Computed values

## Lu5YNiCu3 (P4mm)
r²SCAN results
volume: 21.1 Å³ per atom

## Li₂HgSCl₂ (Cmc2₁, No. 36)
PBEsol results
volume: 22.8 Å³ per atom

## Pd₃Tl₂Te₂ (R-3m, No. 166)
r²SCAN results
volume: 23.5 Å³ per atom

## Hg₂Sb₃I (C2/c, No. 15)
r2SCAN+rVV10 results
volume: 32.5 Å³ per atom

## Lu4C3 (I-43d)
HSE06 results
volume: 16.0 Å³ per atom

## Hf₆RuPb₂ (P-62m, No. 189)
r²SCAN results
volume: 21.7 Å³ per atom

## bismuth thioiodide (P3m1, No. 156)
r2SCAN+D4 results
volume: 33.2 Å³ per atom
expt.: BiSI (Pnma): volume 29.62 Å³/atom (diffraction)

## HfGeS (P4/nmm, No. 129)
PBEsol results
volume: 16.9 Å³ per atom
expt.: volume 17.25 Å³/atom (diffraction)

## strontium dioxide (C2/c, No. 15)
r²SCAN results
volume: 14.6 Å³ per atom
expt.: SrO2 (I4/mmm): volume 13.76 Å³/atom (diffraction)

## TcBe₂ (Fd-3m, No. 227)
r²SCAN results
volume: 9.7 Å³ per atom

## NbRhSb (P6₃mc, No. 186)
r²SCAN results
volume: 17.9 Å³ per atom

## Al3SiCN3 (Pmn21)
r2SCAN+D4 results
volume: 10.3 Å³ per atom

## yttrium oxysulphate (C2/c, No. 15)
r²SCAN results
volume: 11.8 Å³ per atom

## NaCu₅S₃ (P6₃22, No. 182)
r²SCAN results
volume: 16.1 Å³ per atom

## LuBi2O4I (P4/mmm)
r2SCAN+rVV10 results
volume: 17.9 Å³ per atom
expt.: volume 17.89 Å³/atom (diffraction)

## dirubidium pentasulfide (C2, No. 5)
r2SCAN+rVV10 results
volume: 30.2 Å³ per atom
expt.: Rb2S5 (P212121): volume 28.90 Å³/atom (diffraction)

## calcium niobium oxynitride (Cc, No. 9)
r2SCAN+rVV10 results
volume: 12.6 Å³ per atom

## lunar caustic (P2₁/m, No. 11)
r2SCAN+rVV10 results
volume: 11.7 Å³ per atom
expt.: AgNO3 (Pbca): volume 12.97 Å³/atom (diffraction)

## K2HfNiAs2 (P-4m2)
r2SCAN+rVV10 results
volume: 23.8 Å³ per atom

## Fr₂YAcS₄ (R-3m, No. 166)
r²SCAN results
volume: 33.1 Å³ per atom

## KZnAs (P6₃/mmc, No. 194)
r2SCAN+rVV10 results
volume: 25.7 Å³ per atom
expt.: volume 26.43 Å³/atom (diffraction)

## Tm(OH)₂Cl (P2₁/m, No. 11)
vdW-DF-cx results
volume: 11.2 Å³ per atom
expt.: volume 11.73 Å³/atom (140 K, diffraction)

## Ca3GaN3 (Cm)
r²SCAN results
volume: 15.2 Å³ per atom

## ordered LiMg₀.₅Zn₀.₅Pt₂ (P4/mmm, No. 123)
r²SCAN results
volume: 13.7 Å³ per atom